First-principles data

TPSS predicts that B1 indium mononitride (at a pressure of 6 GPa) has a cell volume per atom of 12 Å^3/atom. When InN (P63mc) at ambient pressure is measured, the volume is 15.39 Å³/atom (diffraction). rev-vdW-DF2 gives HfZrS3Se (space group P3m1) a cell volume per atom of 23 Å^3/atom. DFT (PBEsol) gives Al$_{2}$Ag$_{2}$SeS$_{3}$ (space group C2) (biaxial ε$_{∥}$ = -1.5%, (001) plane) a cell volume per atom of 21 Å^3/atom. LDA+U predicts that Ti$_{2}$Sc$_{2}$S$_{7}$ (space group C2/m) has a cell volume per atom of 23 Å^3/atom.